Calculated properties

WC predicts that W2N (space group I41/amd) has a near-Fermi-level density of states (DOS, window half-width ≈ 0.2 eV) of 0.587 states/eV per atom.
DFT (PBE) gives Li4Rh2MgPb (space group R3m, rhombohedral) an enthalpy of formation of -0.25 eV per atom.
PET-OMat-S (machine-learned potential) gives ordered Mg0.5Cd0.5S (space group R3m, rhombohedral) a V/N of 24.6 Å³ per atom.
SevenNet-l3i5 (machine-learned potential) gives ordered Ta0.5Nb0.5Cr2 (space group F-43m, cubic) (-2% (001) biaxial strain) a strain-induced change in total energy of 8.069 meV per atom and an average of the two in-plane principal stresses (tension taken as positive) of -4.713 GPa.
In the lab, MgO (Fm-3m) shows a band gap of 7.8 eV (direct). DFT (PBE) predicts that magnesium monoxide (MgO) has a calculated minimum direct band gap of 4.490 eV.
r2SCAN meta-GGA predicts that GaAlN2 (space group C2/m) has a static k value of 28.9.
Measurements on NbC (Fm-3m) find a shear modulus of 167 GPa (average shear modulus), a Young's modulus of 455 GPa (nanoindentation), a C11 of 620 GPa (rock salt, single crystal) and a C12 of 200 GPa (rock salt, single crystal). DFT (PBEsol) predicts that rock-salt NbC (space group Fm-3m) has a near-Fermi-level density of states (DOS, window half-width ≈ 0.2 eV) of 0.368 states/eV per atom, a ⟨vF⟩ of 8.035 10⁵ m/s, a polycrystalline shear modulus in the Voigt-Reuss-Hill approximation of 216.0 GPa, a Hill Young's modulus EH of 529.3 GPa, a single-crystal elastic constant C11 of 707.1 GPa and a single-crystal elastic constant C12 of 127.6 GPa.
DFT (PBEsol) gives ordered Sn0.25Si0.75O2 (space group C2, monoclinic) (-3.6% (001) biaxial strain) a length of lattice vector a of 6.959 Å, a length of lattice vector b of 6.922 Å, a lattice constant c of 7.252 Å, a ρ of 3.146 g cm⁻³, a mean nearest-neighbour (NN) spacing of 1.653 Å and a shortest center-to-vertex distance in the Sn coordination polyhedron of 1.942 Å.
DFT-LDA gives ordered MoSe0.5Te1.5 (space group P3m1, trigonal) (remark: without LO-TO splitting) a highest optical phonon frequency at Γ of 318 cm-1.
r2SCAN meta-GGA predicts that Li2InPb (space group Fm-3m) (+1% biaxial strain in the (001) plane) has a V/N of 20.7 Å³ per atom.
r2SCAN meta-GGA gives In3Al3P3Sb2As (space group P1, triclinic) a V/N of 26.0 Å³ per atom.
PET-MAD-S 1.6 (machine-learned potential) predicts that ordered SnSe0.4Te0.6 (space group R-3m, rhombohedral) (uniaxial strain ε = -1.2% along [0001]) has a V/N of 30.3 Å³ per atom.
DFT (PBE) gives VPd3 (space group I4/mmm, tetragonal) a ρ of 10.44 g cm⁻³, a mean nearest-neighbour (NN) spacing of 2.726 Å, a length of lattice vector a of 3.880 Å, a lattice constant c of 15.65 Å and a V-site bond length averaged over the 12 nearest neighbours of 2.752 Å.
PET-OMat-S (machine-learned potential) predicts that a two-dimensional (2D) nanosheet of ordered GaTe0.5Se0.5 (uniaxially strained by -1% along a shortest lattice vector) has a strain-induced change in total energy of 0.652 meV per atom and a uniaxial stress (tension positive) of -0.616 N/m.
DFT (PBE) gives ErNiSi (space group Pnma, orthorhombic) a V/N of 16.6 Å³ per atom.
DFT (PBEsol) gives LaBiIn2O6 (space group P-3m1, trigonal) (-2.4% biaxial strain in (0001), no Poisson relaxation) a conduction-band effective mass of 0.55 m₀.
r2SCAN meta-GGA predicts that Al3Pd2 (space group P-3m1, trigonal) (lattice fixed to that of Al3Ni2) has a calculated E_gap of 0.00 eV.
DFT-LDA gives boron nitride (BN) (space group Fmm2, orthorhombic) (-3.6% biaxial strain in (010), no Poisson relaxation) a strain-induced change in total energy of 87.67 meV per atom and an average of the two in-plane principal stresses (tension taken as positive) of -48.23 GPa.
PBE+D3(BJ) gives Be2BiI (space group P3m1, trigonal) a lowest q = 0 optical phonon frequency ν_opt (minus sign if imaginary) of 34.67 cm-1.
LAK gives CoWP (space group Pnma, orthorhombic) a near-Fermi-level density of states (DOS, window half-width ≈ 0.4 eV) of 0.528 states/eV per atom.
DFT (PBE) gives SnZnTe2 (space group P63mc, hexagonal) a directionally averaged hole effective mass (harmonic mean) of 0.370 m₀.
DFT (PBE) gives ordered TiSi0.75Ge0.25 (space group P2/m, monoclinic) a near-Fermi-level density of states (DOS, window half-width ≈ 0.2 eV) of 0.518 states/eV per atom.
PBE+D3(BJ) predicts that ordered ZrS1.5Te0.5 (space group P3m1, trigonal) (lattice fixed to that of Sn2S3Te) has a mean nearest-neighbour (NN) spacing of 2.621 Å and a Zr-site bond length averaged over the 6 nearest neighbours of 2.654 Å.
DFT (PBEsol) gives ordered Ge0.5Si0.5O2 (space group Cmmm, orthorhombic) (+2.4% (001) biaxial strain) (remark: without LO-TO splitting) a highest optical phonon frequency at Γ of 828 cm-1.